First-principles data

SG4 gives the (110) surface of InNiSb (space group F-43m) (8.7 Å film) a density of states within about 0.2 eV of the Fermi energy of 0.360 states/eV per atom.
HSE06 gives cadmium substituting for silver ($\mathrm{Cd_{Ag}}$) (site 2 of 4) in monoclinic Ag$_{4}$HgGe$_{2}$S$_{7}$ (space group Cc, no. 9) (on 1 of 8 sublattice sites) a computed widest gap in the density of states around E$_{F}$ of 1.378 eV and a computed E$_{gap}$ (HOMO-LUMO) of 0.000 eV.
LDA gives monoclinic TiMo$_{2}$Si$_{5}$Ge (space group C2, no. 5) (remark: doubtful: it includes the strain energy of another functional's geometry) an energy relative to the composition-weighted average of TiMo$_{2}$Ge$_{6}$ and TiMo$_{2}$Si$_{6}$ in their C222 forms of 12.74 meV atom⁻¹.
HISS predicts that double perovskite Ca$_{2}$OsInO$_{6}$ (remark: not the ground state) has a computed widest gap in the density of states around E$_{F}$ of 3.075 eV, a computed E$_{gap}$ (HOMO-LUMO) of 3.075 eV and a maximum local spin moment of 1.782 Bohr magnetons.
r2SCAN gives monoclinic Ba$_{4}$N$_{2}$BrI (space group C2/m, no. 12) (remark: doubtful) a direction-averaged hole mass m$_{h}$ (harmonic mean) of 1.608 m_0.
HSE06+D3 predicts that monoclinic Sb$_{2}$SeTe$_{2}$ (space group P2$_{1}$/m, no. 11) has a computed bandgap energy of 0.48 eV. Experimentally, Sb2SeTe2 (alloy, R-3m) has a band gap of 0.38 eV (4.2 K, infrared transmission).
PBEsol predicts that the (100) surface of orthorhombic Ba$_{3}$Pd$_{2}$Ga$_{2}$ (space group Immm, no. 71) (6.5 Å thin film) has an E$_{surf}$ of 0.69 J/m2.
rVV10 gives copper(II) tetracyanoborate (space group C2/m) a net magnetization of 0.05 μB per atom.